Calculated properties

We ran DFT-r2SCAN on lanthanum phosphate (LaPO$_{4}$) (space group No. 63) (remark: without LO-TO splitting) and found that its maximum zone-center phonon frequency (no LO-TO splitting) is 1061 cm^-1. As measured, LaPO4 (P21/c) has a highest zone-centre phonon of 1092 cm⁻¹ (powder, 295 K, infrared absorption).
We ran DFT-r2SCAN on double perovskite Ca$_{2}$ScTaO$_{6}$ (remark: without LO-TO splitting) and found that its maximum zone-center phonon frequency (no LO-TO splitting) is 812 cm^-1.
When LuTiO$_{3}$Cl (space group No. 12) is calculated with DFT-r2SCAN (remark: without LO-TO splitting), the maximum zone-center phonon frequency (no LO-TO splitting) is 765 cm^-1.
We ran r2SCAN+rVV10 on RbYTe$_{2}$ (space group No. 194) (remark: without LO-TO splitting) and found that its maximum zone-center phonon frequency (no LO-TO splitting) is 195 cm^-1.
We ran r2SCAN+rVV10 on Ni2PtS6 (space group C2/m) (remark: without LO-TO splitting) and found that its maximum zone-center phonon frequency (no LO-TO splitting) is 378 cm^-1.
When Sr$_{2}$NiRhO$_{6}$ (space group No. 87) is calculated with r2SCAN+U (remark: without LO-TO splitting), the maximum zone-center phonon frequency (no LO-TO splitting) is 693 cm^-1.
When Ga$_{2}$Te$_{2}$Se (space group No. 9) is calculated with r2SCAN+rVV10 (remark: without LO-TO splitting), the maximum zone-center phonon frequency (no LO-TO splitting) is 248 cm^-1.
When Ca2V(HPO4)2(PO4)·H2O (space group C2/c) is calculated with r2SCAN+U (remark: without LO-TO splitting), the maximum zone-center phonon frequency (no LO-TO splitting) is 3601 cm^-1.
We ran DFT-r2SCAN on Ba$_{3}$RuO$_{6}$ (space group No. 14) (remark: has imaginary modes; without LO-TO splitting) and found that its maximum zone-center phonon frequency (no LO-TO splitting) is 703 cm^-1.
When TiCr$_{5}$Ga$_{2}$ (space group No. 115) is calculated with DFT-r2SCAN (remark: without LO-TO splitting), the maximum zone-center phonon frequency (no LO-TO splitting) is 293 cm^-1.
We ran r2SCAN+U on BaV3O8 (space group P21/m) (remark: without LO-TO splitting) and found that its maximum zone-center phonon frequency (no LO-TO splitting) is 1014 cm^-1.
We ran r2SCAN+rVV10 on TmOI (space group P4/nmm) (remark: without LO-TO splitting) and found that its maximum zone-center phonon frequency (no LO-TO splitting) is 547 cm^-1.
We ran r2SCAN+U on K$_{2}$NaCrF$_{6}$ (space group No. 225) (remark: has imaginary modes; without LO-TO splitting) and found that its maximum zone-center phonon frequency (no LO-TO splitting) is 564 cm^-1.
When Ca$_{2}$Ge$_{3}$O$_{8}$ (space group No. 12) is calculated with DFT-r2SCAN (remark: without LO-TO splitting), the maximum zone-center phonon frequency (no LO-TO splitting) is 710 cm^-1.
We ran DFT-r2SCAN on Ca$_{3}$ZnO$_{4}$ (space group No. 123) (remark: has imaginary modes; without LO-TO splitting) and found that its maximum zone-center phonon frequency (no LO-TO splitting) is 618 cm^-1.
When CsInO$_{2}$ (space group No. 122) is calculated with DFT-r2SCAN (remark: has imaginary modes; without LO-TO splitting), the maximum zone-center phonon frequency (no LO-TO splitting) is 683 cm^-1.
We ran DFT-r2SCAN on hexagonal Y₃MnInS₇ (space group P6₃, #173) (remark: without LO-TO splitting) and found that its maximum zone-center phonon frequency (no LO-TO splitting) is 379 cm^-1.
We ran r2SCAN+rVV10 on LaInS3 (space group P21/m) (remark: without LO-TO splitting) and found that its maximum zone-center phonon frequency (no LO-TO splitting) is 359 cm^-1.
When pyrophyllite dehydroxylate (Al$_{2}$Si$_{4}$O$_{11}$) is calculated with r2SCAN+rVV10 (remark: without LO-TO splitting), the maximum zone-center phonon frequency (no LO-TO splitting) is 1136 cm^-1.
When RbCaAs (space group No. 129) is calculated with r2SCAN+rVV10 (remark: without LO-TO splitting), the maximum zone-center phonon frequency (no LO-TO splitting) is 229 cm^-1.
When hexagonal perovskite Ba$_{3}$YbRu$_{2}$O$_{9}$ is calculated with PBEsol+U (remark: without LO-TO splitting), the maximum zone-center phonon frequency (no LO-TO splitting) is 791 cm^-1.
When V2O5 (space group P21/c) is calculated with r2SCAN+rVV10 (remark: without LO-TO splitting), the maximum zone-center phonon frequency (no LO-TO splitting) is 1038 cm^-1. In experiments on V2O5 (layered V2O5 (PDF 41-1426), Pmmn), the highest zone-centre phonon is 996 cm⁻¹ (powder, operando Raman spectroscopy).
We ran r2SCAN+rVV10 on potassium phthalimide (C$_{8}$H$_{4}$KNO$_{2}$) (space group No. 14) (remark: without LO-TO splitting) and found that its maximum zone-center phonon frequency (no LO-TO splitting) is 3180 cm^-1.
We ran DFT-r2SCAN on AgBi$_{2}$Se$_{3}$F (space group No. 11) (remark: without LO-TO splitting) and found that its maximum zone-center phonon frequency (no LO-TO splitting) is 340 cm^-1.